First-principles data

AgGaSe₂O₈ (space group C2/m), -2% biaxial strain in the (001) plane by r²SCAN (remark: without LO-TO splitting) => highest-frequency Γ mode without LO–TO splitting 964 cm^-1
MgNb₂Ni₃ (space group P4/mmm) by PET-OMat-S (machine-learned potential) => elastic constant C44 88.71 GPa, Poisson's ratio (Voigt–Reuss–Hill average) 0.322, longitudinal wave velocity of the polycrystalline aggregate 5.313 km/s, polycrystalline shear wave velocity 2.724 km/s, elastic-constant Debye temperature T_D 374.9 K
γ′-Co₄N by HSE06 => theoretical E_g 0.00 eV
Hg3PI3 (space group Pm) by r²SCAN => unit cell dimension a 7.469 angstrom, unit cell dimension b 4.539 angstrom, c-axis length 7.510 angstrom, density 6.618 g/cm³, ⟨d_NN⟩ 2.638 angstrom, conventional unit-cell parameter β 92.72 degrees
orthorhombic Ta₃N₅, +2.25% biaxial strain in the (010) plane, other dimensions held by r²SCAN => energy relative to the unstrained structure 23.08 meV per atom, ⟨σ_∥⟩ (tension positive) 12.24 GPa
LaGa₃Al (space group I4mm) by PBEsol (remark: without LO-TO splitting) => highest-frequency Γ mode without LO–TO splitting 332 cm^-1
ScPdCuSn (space group F4̄3m) by PBEsol => formation energy per atom -0.66 eV/atom
Pt₂NiSi₆ (space group P3̄m1) by mBEEF => average volume per atom 14.8 Å^3/atom
ZnRhCuSi (space group F-43m) by r²SCAN => DOS within ~0.2 eV of E_F 0.379 states/eV per atom, average v_F 8.009 10⁵ m/s, isotropically averaged Drude plasma energy 7.141 eV, directionally averaged resistivity–mean free path product 7.832 10⁻¹⁶ Ω m²
AcZn₂PN₄ (space group I4̄2m), +1.5% biaxial strain in the (100) plane by r²SCAN => average volume per atom 12.7 Å^3/atom
CdGeAs₂ (space group P4̄m2) by PET-OMAD-S (machine-learned potential) => bulk elastic modulus 59 GPa [experimental value: CdGeAs2 (I-42d): bulk modulus = 69.9 GPa (from the measured elastic constants of Hailing et al. 1982)]
Zn2SnSeS3 (space group Cm) by HSE06 => density 4.231 g/cm³, ⟨d_NN⟩ 2.381 angstrom, unit cell dimension a 7.800 angstrom, unit cell dimension b 7.894 angstrom, c-axis length 6.624 angstrom, conventional unit-cell parameter β 125.2 degrees
Zr4TiZn (space group P4/mmm) by r²SCAN+SOC => average volume per atom 20.7 Å^3/atom
Zr₂AlC (space group R3̄m) by r²SCAN => DOS within ~0.2 eV of E_F 0.301 states/eV per atom, average v_F 5.282 10⁵ m/s
CaRuSi₂ (space group P4/mmm) by HSE12+SOC => lowest zone-centre optic mode frequency (negative when imaginary) 92.51 cm^-1
D019 Mn₃Ge by BLYP => magnetization M 2.07 μB/atom [experimental value: Mn3Ge (D0_22, I4/mmm): saturation moment per atom = 0.23 μB (298 K, composition Mn3.4Ge)]
RbZnP (space group P4/nmm) by PBEsol => bulk elastic modulus 25 GPa
Ca₄Pd (space group Pm3̄m) by SCAN+rVV10 => average volume per atom 36.4 Å^3/atom
ordered CsAu₃Se₁.₅S₀.₅ (space group Cm) by optPBE-vdW => formation energy per atom -0.51 eV/atom
La2GaAl2Sn (space group Amm2) by r²SCAN => DOS within ~0.4 eV of E_F 0.420 states/eV per atom, maximum phonon frequency at Γ (simulation cell) 360.7 cm^-1
K₂CuGaF₆ (space group C2/m) by r²SCAN+D4 (remark: without LO-TO splitting) => highest-frequency Γ mode without LO–TO splitting 567 cm^-1
perovskite LaLuO₃ by HSEsol => theoretical E_g 6.30 eV [experimental value: optical gap = 5.6 eV (perovskite)]
Sc₃SeP₂ (space group Immm) by mBEEF => formation energy per atom -1.72 eV/atom
Mg₂Sn₃PbAs₄ (space group Pm) by r²SCAN => theoretical E_g 0.00 eV
Fr2CuAgTiS4 (space group C222), -2% uniaxial strain along [010] by r²SCAN => theoretical lowest direct band-gap energy E_dir 2.268 eV
YRu2RhB2 (space group Cmmm) by r²SCAN => DOS within ~0.2 eV of E_F 0.507 states/eV per atom, isotropically averaged Drude plasma energy 4.413 eV, directionally averaged resistivity–mean free path product 11.71 10⁻¹⁶ Ω m²
V₃Pt₅ (space group Amm2) by r²SCAN => average volume per atom 14.3 Å^3/atom
Mo₃Cu₂Al₃ (space group P3m1) by r²SCAN => room-temperature resistivity 81.7 μΩ·cm
Ca₂ScAg₃ (space group P4/mmm) by PBEsol => average volume per atom 22.4 Å^3/atom
Hf₂C (space group P3̄m1), on the lattice of Ta2C by BEEF-vdW => lowest zone-centre optic mode frequency (negative when imaginary) 155.0 cm^-1
MgZn (space group Cmmm) by r²SCAN-L => DOS within ~0.4 eV of E_F 0.302 states/eV per atom
LiSc2O3H (space group Immm) by MACE-MPA-0 (machine-learned potential) => polycrystalline shear modulus in the Voigt-Reuss-Hill approximation 101.6 GPa, E_VRH 245.9 GPa, Poisson's ratio (Voigt–Reuss–Hill average) 0.210, longitudinal wave velocity of the polycrystalline aggregate 8.368 km/s, polycrystalline shear wave velocity 5.069 km/s, elastic-constant Debye temperature T_D 809.5 K